DFT results

LAK predicts that LuSiO [R-3m] has a calculated lowest direct bandgap of 1.419 eV. GW (G0W0@HSE06) predicts that α-cristobalite silica [P41212] has a calculated lowest direct bandgap of 9.266 eV. When SiO2 (P42/mnm) is measured, the optical gap is 8.75 eV (single crystal, 290 K, optical absorption threshold). HSE gives HfAg3NaTe4 [P-43m] (+1.6% uniaxial strain along [001]) a calculated lowest direct bandgap of 2.958 eV, a directionally averaged hole effective mass (harmonic mean) of 0.520 m0, an energy relative to the unstrained structure of 1.577 meV per atom and a uniaxial stress σ (positive in tension) of 0.446 GPa. r2SCANh predicts that GeBiSbTe4 [P21/m] has a calculated lowest direct bandgap of 0.991 eV. In the lab, GeBiSbTe4 (trigonal, R-3m) shows a band gap of 0.2 eV. HSE gives CrAl [Fd-3m] (+3% biaxial strain in the (110) plane) a calculated lowest direct bandgap of 1.604 eV and a maximum site-projected spin moment of 3.120 μ_B. rev-vdW-DF2 predicts that C10H10Br2N2Pd [C2/m] has a calculated lowest direct bandgap of 2.019 eV. GW (G0W0@PBE) gives BiTiBaNaO6 [F-43m] (+1% biaxial strain in the (001) plane) a calculated lowest direct bandgap of 2.318 eV. M06-HF gives YBi2S4Cl [C2/m] (at 1.5 GPa) a calculated lowest direct bandgap of 7.272 eV. HSE predicts that Zn2Mg2CsAs3 [Pmmm] has a calculated lowest direct bandgap of 1.430 eV. HSE predicts that AuKRbAs [P21/m] has a calculated lowest direct bandgap of 1.575 eV. TM predicts that CuNaSe [Cmme] (+2% biaxial strain in the (001) plane) has a calculated lowest direct bandgap of 2.315 eV. CAM-B3LYP gives NaCs2NF6 [Fm-3m] a calculated lowest direct bandgap of 7.243 eV. PBEsol+D3(BJ) gives Mg3CdF8 [Cmmm] (-1.5% biaxial strain in the (100) plane) a calculated lowest direct bandgap of 5.253 eV. GGA-PBEsol predicts that Sn2PbCaO6 [Pmm2] has a calculated lowest direct bandgap of 2.209 eV. r²SCAN gives AlGa3NP3 [Pmm2] a calculated lowest direct bandgap of 0.990 eV. HSE predicts that cubic barium zirconate (-1% biaxial strain in the (110) plane) has a calculated lowest direct bandgap of 4.926 eV. Measurements on unstrained BaZrO3 (cubic perovskite, Pm-3m) find a smallest direct gap of 4.86 eV (UV-visible transmittance). HSE gives KRhGeS4 [Imma] a calculated lowest direct bandgap of 1.154 eV and a median photon energy hν for optical transitions of 4.168 eV. r2SCAN0 gives rock salt barium oxide a calculated lowest direct bandgap of 4.215 eV. When it is measured, the smallest direct gap is 3.98 eV (NaCl type, single crystal, 2 K, direct gap at X point). GW (G0W0@HSE06) gives Cs2La2TeSe3 [P3m1] (+3% biaxial strain in the (11-20) plane) a calculated lowest direct bandgap of 3.253 eV. r2SCAN+D3(BJ) predicts that C7H6N4O [P-1] has a calculated lowest direct bandgap of 2.261 eV. HSE predicts that foordite tin niobate (+1.5% biaxial strain in the (001) plane) has a calculated lowest direct bandgap of 2.736 eV. HSE predicts that ZnPb5Se6 [C2/m] has a calculated lowest direct bandgap of 1.175 eV. DFT-LDA predicts that Bi2ScGa [Ama2] (on the lattice of GaAlBi2) has a calculated lowest direct bandgap of 0.412 eV. B1WC predicts that C14H18Br2N2Pd [P-1] (at 4 GPa) has a calculated lowest direct bandgap of 3.804 eV. DD-r2SCANH predicts that HgTlSbBr6 [P312] has a calculated lowest direct bandgap of 3.468 eV. DD-RSH-CAM predicts that Rb4HClBr2 [P2/m] has a calculated lowest direct bandgap of 6.619 eV. LMBJ gives TaNbN2 [Pc] a calculated lowest direct bandgap of 0.982 eV. HSE gives ordered Ti0.5Zr0.5O2 [C2/m] a calculated lowest direct bandgap of 4.977 eV and a median photon energy hν for optical transitions of 8.813 eV. Experiment gives Ti0.5Zr0.5O2 (alloy, Pbcn) a band gap of 3.65 eV (diffuse reflectance at room temperature). vdW-DF-cx predicts that Sn3Br2I4 [P-3m1] (at 2 GPa) has a calculated lowest direct bandgap of 1.499 eV. r²SCAN predicts that CsRbLa2O4 [P-6m2] has a calculated lowest direct bandgap of 3.571 eV. HSE predicts that SnCu2S2Te [Imm2] has a calculated lowest direct bandgap of 0.779 eV. LAK gives Ca4Sn2S3O5 [Pm] (-0.5% biaxial strain in the (001) plane) a calculated lowest direct bandgap of 1.524 eV.